Simulation summary

- A-type Y<sub>2</sub>O<sub>3</sub>: PET-OMat-S (machine-learned potential) elastic stiffness coefficient c<sub>44</sub> 73.05 GPa, ν<sub>VRH</sub> 0.369, isotropic aggregate V<sub>P</sub> 5.986 km s⁻¹, shear sound speed (polycrystalline) 2.725 km s⁻¹, Debye temperature (elastic) 381.8 K; vs experimental value: Y2O3 (Ia-3): Poisson's ratio 0.307 (single crystal, Brillouin scattering), longitudinal speed of sound 6.931 km/s (polycrystal, 99.7% dense, ultrasonic); Y2O3 (bixbyite, Ia-3): Debye temperature 460 K; Y2O3 (cubic, Ia-3): transverse speed of sound 3.609 km/s (polycrystal, 298 K, resonance)
- cubic NiSi<sub>2</sub> (Fm-3m): r²SCAN elastic stiffness coefficient c<sub>44</sub> 86.03 GPa, ν<sub>VRH</sub> 0.341, isotropic aggregate V<sub>P</sub> 7.046 km s⁻¹, shear sound speed (polycrystalline) 3.464 km s⁻¹, Debye temperature (elastic) 491.3 K
- hexagonal ordered W<sub>0.5</sub>Mo<sub>0.5</sub>Co<sub>3</sub> (P-6m2): PET-OMat-S (machine-learned potential) elastic stiffness coefficient c<sub>44</sub> 115.3 GPa
- rhombohedral ordered HgS<sub>0.2</sub>Te<sub>0.8</sub> (R3m): Stillinger-Weber (force field) elastic stiffness coefficient c<sub>44</sub> 13.96 GPa, ν<sub>VRH</sub> 0.350, isotropic aggregate V<sub>P</sub> 2.879 km s⁻¹, shear sound speed (polycrystalline) 1.384 km s⁻¹, Debye temperature (elastic) 146.3 K
- tetragonal AgO<sub>4</sub>I (I-42m): vdW-DF-C09 (remark: doubtful) elastic stiffness coefficient c<sub>44</sub> 8.12 GPa, ν<sub>VRH</sub> 0.436
- rhombohedral In<sub>3</sub>Ga<sub>4</sub>N<sub>2</sub>As<sub>5</sub> (R3m): PET-OMAD-S (machine-learned potential) elastic stiffness coefficient c<sub>44</sub> 16.26 GPa, ν<sub>VRH</sub> 0.365, empirically estimated Vickers hardness 3.155 GPa, isotropic aggregate V<sub>P</sub> 4.153 km s⁻¹, shear sound speed (polycrystalline) 1.913 km s⁻¹, Debye temperature (elastic) 231.5 K
- Sb2Sn2O7 (Fd-3m): GGA-PBEsol elastic stiffness coefficient c<sub>44</sub> 69.52 GPa, ν<sub>VRH</sub> 0.308, isotropic aggregate V<sub>P</sub> 6.280 km s⁻¹, shear sound speed (polycrystalline) 3.309 km s⁻¹, Debye temperature (elastic) 465.9 K
- B2 RuAl: GGA-PBEsol elastic stiffness coefficient c<sub>44</sub> 136.9 GPa, ν<sub>VRH</sub> 0.279, isotropic aggregate V<sub>P</sub> 6.804 km s⁻¹, shear sound speed (polycrystalline) 3.770 km s⁻¹, Debye temperature (elastic) 528.7 K; vs experimental value: Poisson's ratio 0.28 (polycrystal, experimental column of Table 8)
- hexagonal ordered Ta<sub>0.5</sub>Nb<sub>0.5</sub>N (P-6m2): PET-OMAD-S (machine-learned potential) elastic stiffness coefficient c<sub>44</sub> 200.1 GPa, ν<sub>VRH</sub> 0.255, isotropic aggregate V<sub>P</sub> 6.730 km s⁻¹, shear sound speed (polycrystalline) 3.859 km s⁻¹, Debye temperature (elastic) 583.9 K
- Cu: GGA-PBEsol elastic stiffness coefficient c<sub>44</sub> 92.55 GPa, ν<sub>VRH</sub> 0.341, isotropic aggregate V<sub>P</sub> 5.127 km s⁻¹, shear sound speed (polycrystalline) 2.518 km s⁻¹, Debye temperature (elastic) 374.8 K; vs experimental value: C44 75.4 GPa (single crystal, 298 K, adiabatic), Poisson's ratio 0.343 (rolled), longitudinal speed of sound 4700 m/s (mean value), transverse speed of sound 2325 m/s (293 K), Debye temperature 343 K (low-temperature value)
- tetragonal Pd<sub>2</sub>Pt<sub>3</sub> (I4/mmm): SevenNet-0 (machine-learned potential) elastic stiffness coefficient c<sub>44</sub> 81.76 GPa
- In2S3 (R-3c): PET-OMat-S (machine-learned potential) elastic stiffness coefficient c<sub>44</sub> 16.40 GPa
- rhombohedral Hf<sub>2</sub>Zr<sub>2</sub>C<sub>3</sub>N (R3m): MACE-MPA-0 (machine-learned potential) elastic stiffness coefficient c<sub>44</sub> 190.9 GPa
- tetragonal gamma-LiAlO<sub>2</sub>: rigid-ion Morse (force field) elastic stiffness coefficient c<sub>44</sub> 53.10 GPa, ν<sub>VRH</sub> 0.418, isotropic aggregate V<sub>P</sub> 7.542 km s⁻¹, shear sound speed (polycrystalline) 2.823 km s⁻¹, Debye temperature (elastic) 442.5 K; vs experimental value: LiAlO2 (phase not stated): Debye temperature 676 K (calorimetric, low-temperature heat capacity)
- cubic Au<sub>3</sub>Mg (Pm-3m): DFT-LDA elastic stiffness coefficient c<sub>44</sub> 51.30 GPa, ν<sub>VRH</sub> 0.395, isotropic aggregate V<sub>P</sub> 3.500 km s⁻¹, shear sound speed (polycrystalline) 1.460 km s⁻¹, Debye temperature (elastic) 192.7 K
- tetragonal Na<sub>2</sub>Si<sub>2</sub>O<sub>5</sub> (P4/mmm): SevenNet-l3i5 (machine-learned potential) (remark: doubtful: the cell is unstable against strain in DFT) elastic stiffness coefficient c<sub>44</sub> 69.20 GPa, ν<sub>VRH</sub> 0.197
- Zn6P3As (R-3m): PET-OMat-S (machine-learned potential) elastic stiffness coefficient c<sub>44</sub> 22.34 GPa
- SnSi3C4 (P-43m): GGA-PBEsol elastic stiffness coefficient c<sub>44</sub> 190.0 GPa, ν<sub>VRH</sub> 0.199, empirically estimated Vickers hardness 22.30 GPa, isotropic aggregate V<sub>P</sub> 9.344 km s⁻¹, shear sound speed (polycrystalline) 5.726 km s⁻¹, Debye temperature (elastic) 832.2 K
- trigonal ordered Mg<sub>0.25</sub>Cd<sub>0.25</sub>Zn<sub>0.5</sub>O (P3m1): SevenNet-0+D3(BJ) (machine-learned potential) elastic stiffness coefficient c<sub>44</sub> 22.63 GPa
- tetragonal ordered InP<sub>0.5</sub>Sb<sub>0.5</sub> (P-4m2): PET-MAD-S 1.6 (machine-learned potential) elastic stiffness coefficient c<sub>44</sub> 32.39 GPa
- trigonal Cs<sub>4</sub>BiTaBr<sub>12</sub> (P-3m1): PET-MAD-S 1.6+D3(BJ) (machine-learned potential) elastic stiffness coefficient c<sub>44</sub> 5.75 GPa
- tetragonal MgAg<sub>2</sub>SnS<sub>4</sub> (I-4): PET-OMAD-S (machine-learned potential) elastic stiffness coefficient c<sub>44</sub> 22.84 GPa
- α-cristobalite-like CO<sub>2</sub>: GGA-PBE elastic stiffness coefficient c<sub>44</sub> 187.8 GPa, ν<sub>VRH</sub> 0.108, isotropic aggregate V<sub>P</sub> 9.900 km s⁻¹, shear sound speed (polycrystalline) 6.562 km s⁻¹, Debye temperature (elastic) 1078 K; vs experimental value: CO2 (Pa-3): Poisson's ratio 0.26 (80 K), longitudinal speed of sound 2.9 km/s (80 K, sound velocity measurement by Yamashita and Kato), transverse speed of sound 1.65 km/s (80 K, sound velocity measurement by Yamashita and Kato); CO2 (solid, Pa-3): Debye temperature 140 K (calorimetric, from low-temperature heat capacity)
- rhombohedral In<sub>3</sub>ScO<sub>6</sub> (R3): SevenNet-l3i5+D3(BJ) (machine-learned potential) elastic stiffness coefficient c<sub>44</sub> 62.92 GPa, ν<sub>VRH</sub> 0.330, isotropic aggregate V<sub>P</sub> 6.224 km s⁻¹, shear sound speed (polycrystalline) 3.136 km s⁻¹, Debye temperature (elastic) 448.7 K
- Sr2AlBiO6 (P4/mmm): MACE-MPA-0 (machine-learned potential) elastic stiffness coefficient c<sub>44</sub> 78.15 GPa, ν<sub>VRH</sub> 0.229, isotropic aggregate V<sub>P</sub> 6.182 km s⁻¹, shear sound speed (polycrystalline) 3.665 km s⁻¹, Debye temperature (elastic) 507.8 K
- tetragonal CSi<sub>3</sub> (P-4m2): PET-MAD-S 1.6 (machine-learned potential) elastic stiffness coefficient c<sub>44</sub> 112.6 GPa, ν<sub>VRH</sub> 0.243, empirically estimated Vickers hardness 11.85 GPa, isotropic aggregate V<sub>P</sub> 9.154 km s⁻¹, shear sound speed (polycrystalline) 5.335 km s⁻¹, Debye temperature (elastic) 722.6 K
- Ti4ZnGaC2 (P-6m2): PET-OMat-S (machine-learned potential) elastic stiffness coefficient c<sub>44</sub> 65.75 GPa
- cubic MoC: GGA-PBEsol elastic stiffness coefficient c<sub>44</sub> 125.9 GPa, ν<sub>VRH</sub> 0.294, isotropic aggregate V<sub>P</sub> 8.192 km s⁻¹, shear sound speed (polycrystalline) 4.426 km s⁻¹, Debye temperature (elastic) 679.5 K; vs experimental value: MoC (hexagonal): Poisson's ratio 0.204; MoC (phase not stated): Debye temperature 620 K
- rhombohedral Nb<sub>5</sub>C<sub>2</sub>N<sub>3</sub> (R-3m): GGA-PBE elastic stiffness coefficient c<sub>44</sub> 172.8 GPa
- hexagonal AlNbC<sub>2</sub> (P6<sub>3</sub>mc): MACE-MPA-0+D3(BJ) (machine-learned potential) elastic stiffness coefficient c<sub>44</sub> 40.77 GPa, ν<sub>VRH</sub> 0.355, isotropic aggregate V<sub>P</sub> 6.513 km s⁻¹, shear sound speed (polycrystalline) 3.086 km s⁻¹, Debye temperature (elastic) 438.5 K
- cubic As (Pm-3m): r²SCAN elastic stiffness coefficient c<sub>44</sub> 34.39 GPa, ν<sub>VRH</sub> 0.275, isotropic aggregate V<sub>P</sub> 4.946 km s⁻¹, shear sound speed (polycrystalline) 2.754 km s⁻¹, Debye temperature (elastic) 337.9 K; vs experimental value: As (phase not stated): Debye temperature 282 K (low temperature limit)
- trigonal In<sub>3</sub>As<sub>2</sub>Sb (P3m1): GGA-PBE (remark: doubtful) elastic stiffness coefficient c<sub>44</sub> 20.16 GPa, ν<sub>VRH</sub> 0.298, empirically estimated Vickers hardness 3.072 GPa, isotropic aggregate V<sub>P</sub> 3.639 km s⁻¹, shear sound speed (polycrystalline) 1.951 km s⁻¹, Debye temperature (elastic) 204.5 K